Calculated properties

We ran rev-vdW-DF2 on a sheet of Ge2SSe (space group Pmc21) (2 layers) (remark: doubtful) and found that its ionization energy is 4.77 eV. Experiment gives Ge2SSe (alloy, Pnma) an ionisation energy of 5.6 eV (XPS). We ran DFT-PBEsol on the BaNa₂S₂(11-20) surface (space group P-3m1, No. 164) (9.1 Å thin film) and found that its ionization energy is 4.39 eV. When the (11-20) surface of ilmenite CdSnO3 (space group R-3) (5.5 Å film) is calculated with r²SCAN+D3(BJ), the ionization energy is 6.87 eV. When an atomically thin sheet of CdI2-type tin diselenide (3 ML) is calculated with PBE+D3, the ionization energy is 5.90 eV. When the (110) surface of MgZnO2 (space group P4/mmm) (6.4 Å film) is calculated with HSE03, the ionization energy is 5.33 eV. We ran DFT-PBE on the (100) surface of Pd2TeSe3 (space group P21) (18.2 Å film) and found that its ionization energy is 4.73 eV. We ran HSE06@PBE on an atomically thin sheet of ordered InSe₀.₅S₀.₅ (space group R3m, No. 160) (2 ML) (remark: doubtful) and found that its ionization energy is 6.08 eV. When an atomically thin sheet of MoSTe is calculated with DFT-PBE (remark: doubtful), the ionization energy is 5.85 eV. We ran rVV10 on an atomically thin sheet of chromium sulfide bromide (space group Pmmn, No. 59) (2 ML) and found that its ionization energy is 5.92 eV. We ran PBEsol+D3(BJ) on the ordered AlAs₀.₅Sb₀.₅(11-20) surface (space group R3m, No. 160) (4.2 Å thin film) and found that its ionization energy is 5.43 eV. We ran DFT-PBEsol on the Sn₂CGe(11-20) surface (space group P3m1, No. 156) (7.9 Å thin film) and found that its ionization energy is 4.51 eV. We ran DFT-PBEsol on the ThAgPO(100) surface (space group P4/nmm, No. 129) (4.0 Å thin film) and found that its ionization energy is 4.02 eV. When an atomically thin sheet of BiSbSeTe₂ (space group R3m, No. 160) (number of layers: 1) is calculated with PBE+D3(BJ) (remark: doubtful), the ionization energy is 5.13 eV. We ran RPBE+D3 on the wurtzite gallium nitride(10-10) surface (space group P6₃mc, No. 186) (5.6 Å thin film) and found that its ionization energy is 5.54 eV. As measured, GaN (P63mc) has an ionisation energy of 7.5 eV (p-type; sum of electron affinity and band gap). We ran DFT-r2SCAN on a sheet of HfTiSiGeTe8 (remark: doubtful) and found that its ionization energy is 4.94 eV. We ran PBE0@PBE on the phenacite-type germanium nitride(0001) surface (7.8 Å thin film) and found that its ionization energy is 7.18 eV. When the (11-20) surface of CdHgSeTe (space group R3m) (4.5 Å film) is calculated with AM05, the ionization energy is 5.28 eV. When the wurtzite gallium phosphide(11-20) surface (7.7 Å thin film) is calculated with PW91, the ionization energy is 5.62 eV. Experiment gives GaP (F-43m) an ionisation energy of 6 eV (approximate). We ran r²SCAN+rVV10 on the InAl₃AsBi₃(010) surface (space group Cm, No. 8) (8.9 Å thin film) and found that its ionization energy is 4.73 eV. When the aluminum selenide(010) surface (space group Cc, No. 9) (10.0 Å thin film) is calculated with DFT-PBEsol, the ionization energy is 5.89 eV. When the (110) surface of Cs2GeF6 (space group Fm-3m) (6.5 Å film) is calculated with DFT-PBE, the ionization energy is 7.93 eV. When an atomically thin sheet of CdI2-type magnesium iodide (2 ML) is calculated with r²SCAN+D3(BJ), the ionization energy is 6.71 eV. When an atomically thin sheet of titanium trisulfide is calculated with DFT-r2SCAN, the ionization energy is 5.56 eV. When the Cu₂InAlO₄(10-10) surface (space group P-3m1, No. 164) (13.3 Å thin film) is calculated with DFT-PBEsol, the ionization energy is 4.90 eV.